DFT results

DFT-r2SCAN run on RuCuGe24Si32P6 (P1) finished: energy of formation = 0.0 eV/atom
DFT-r2SCAN run on Cd2P2O7 (P-1) finished: energy of formation = -2.1 eV/atom
DFT-r2SCAN run on FeNi2 (Immm) finished: net moment = 1.4 μB/atom; vs measured: FeNi2 (alloy, Fm-3m): saturation moment per atom 1.444 μB (2 K, SQUID)
r²SCAN+U run on Sr7W16SbO48 (P1) finished: shear modulus = 39 GPa, Young's modulus = 101 GPa
DFT-r2SCAN run on HfZr3Mo8O32(1 1 1) surface (C2) finished: surface energy = 0.7 J/m2
DFT-r2SCAN run on AcPt2In (P63/mmc), V_Pt⁰ finished: change of the net moment by a vacancy = 0.00 μB
DFT-r2SCAN run on BSe (R-3m) finished: bulk modulus = 38 GPa
r²SCAN+rVV10 run on Zn2TeSe (P3m1) finished: net moment = 0.0 μB/atom
r²SCAN+U run on Li2Mn2(PO4)3 (P21/c) finished: energy of formation = -2.4 eV/atom
DFT-PBEsol run on Zr2Ir3Si4 (Cmce) finished: net moment = 0.0 μB/atom
DFT-r2SCAN run on Ba3Ag3Cd2 (Cmcm) finished: energy of formation = -0.3 eV/atom
DFT-r2SCAN run on Ca6Ag2Al(1 0 0) surface (Immm) finished: work function = 2.7 eV
r²SCAN+rVV10 run on Ca3Ni3Zn(0 4 1) surface (Cmcm), NSP calculation finished: surface energy = 1.0 J/m2
DFT-r2SCAN run on UNiRu2 (P4/mmm) finished: shear modulus = 93 GPa, Young's modulus = 247 GPa
DFT-r2SCAN run on OsSi15B8P8 (C2) finished: density = 3.23 g/cm³, cohesive energy = 4.98 eV/atom
r²SCAN+rVV10 run on Nb3S2 (I4/mmm) finished: bulk modulus = 83 GPa